At the r2SCAN-L level, AuCuAl in P3m1 (on the lattice of AuCuZn) shows a DOS within ~0.2 eV of E$_{F}$ of 0.255 states/eV per atom and a ⟨v$_{F}$⟩ of 10.23 10⁵ m/s.
At the DFT-r2SCAN level, InGaAl2N4 in R-3m (at 10 GPa) shows a calculated smallest direct gap of 3.456 eV.
At the optB88-vdW level, LuTaO$_{4}$ in P2/c, No. 13 (+2.4% uniaxial deformation along [010]) shows a calculated smallest direct gap of 4.433 eV.
At the rSCAN level, LaNi2BiC in Cmcm (remark: doubtful: it includes the strain energy of another functional's geometry) shows a formation energy of -0.2 eV atom⁻¹.
At the DFT-PBEsol level, CsZnBiBr$_{6}$ in P312, No. 149 shows a B$_{0}$ of 14 GPa.
According to PET-OMat-S (machine-learned potential), B$_{3}$P$_{2}$Sb in Imm2, No. 44 ([100] axis strained by +3.6%, remaining dimensions unchanged) has a strain energy per atom of 14.84 meV atom⁻¹ and a uniaxial stress (tension positive) of 9.348 GPa.
At the PBEsol+D3 level, CdMg$_{4}$S$_{4}$Se in I-4m2, No. 119 (-4.5% biaxial strain in (110), no Poisson relaxation) shows a strain energy per atom of 40.65 meV atom⁻¹ and a mean in-plane stress σ$_{∥}$ (positive = tensile) of -6.753 GPa.
According to BEEF-vdW, PtZn$_{2}$Al in P4/mmm, No. 123 has a formation energy of -0.4 eV atom⁻¹.
At the HISS level, TiNbZn in Imm2, No. 44 (in the TiNbAl lattice) shows a calculated energy gap of 0.0 eV.
At the PET-OMat-S (machine-learned potential) level, K$_{4}$IClBr$_{2}$ in I-4, No. 82 (remark: without LO-TO splitting) shows a highest optical phonon frequency at Γ of 136 cm-1.
According to SCAN, CoAl$_{2}$ in Fm-3m, No. 225 has a volume of 14 Å³ per atom.
According to DFT-HSE06, Pb3MoO6 in R-3 (remark: without LO-TO splitting) has a highest optical phonon frequency at Γ of 751 cm-1.
At the optB88-vdW level, TaCu2Al in Fm-3m shows a volume of 14 Å³ per atom.
According to MS2, Ag2CdGeTe2Se2 in C2 (+1.5% biaxial strain in the (100) plane) (remark: doubtful: the gap is so narrow that the bands may be crossed or inverted) has a calculated energy gap of 0.1 eV.
According to PET-OMAD-S (machine-learned potential), SiGe$_{8}$C in R3m, No. 160 has a lowest zone-center optical phonon frequency (negative if imaginary) of 45.21 cm-1.
At the DFT-HSE06 level, Sc$_{3}$Mn$_{2}$Zn in P4/mmm, No. 123 (remark: doubtful) shows a formation energy of -0.2 eV atom⁻¹.
According to rMS-RPBEl, LaInC in P4/nmm (on the lattice of LaInO) (remark: doubtful) has a DOS within ~0.2 eV of E$_{F}$ of 0.772 states/eV per atom.
According to rVV10, 1T-PtS$_{2}$ has a volume of 19 Å³ per atom. In experiments on PtS2 (P-3m1), the volume is 18.26 Å³/atom (diffraction).
According to r2SCAN+D3(BJ), Sb$_{4}$Se$_{4}$BrCl$_{3}$ in P3m1, No. 156 (-1.2% uniaxial deformation along [1-100]) has a lowest zone-center optical phonon frequency (negative if imaginary) of 35.32 cm-1.
According to DFT-r2SCAN, ordered Sr$_{0.75}$Ca$_{0.25}$S in Pm-3m, No. 221 has a formation energy of -2.5 eV atom⁻¹.
At the BEEF-vdW level, Cs$_{2}$Rb$_{2}$BeP$_{2}$ in R-3m, No. 166 shows an electron band mass of 0.31 m_e.
At the DFT (LDA) level, CdCoSnSe$_{4}$ in I-4, No. 82 (remark: not the ground state; doubtful: it includes the strain energy of another functional's geometry) shows a formation energy of -0.2 eV atom⁻¹.
At the vdW-DF2 level, Au$_{2}$InGaTe$_{4}$ in I-42m, No. 121 shows a calculated energy gap of 0.0 eV.
At the DFT-r2SCAN level, hexagonal InGaO$_{3}$ ((11-20) plane strained biaxially by +0.8%) shows a strain energy per atom of 1.135 meV atom⁻¹ and a mean in-plane stress σ$_{∥}$ (positive = tensile) of 2.223 GPa.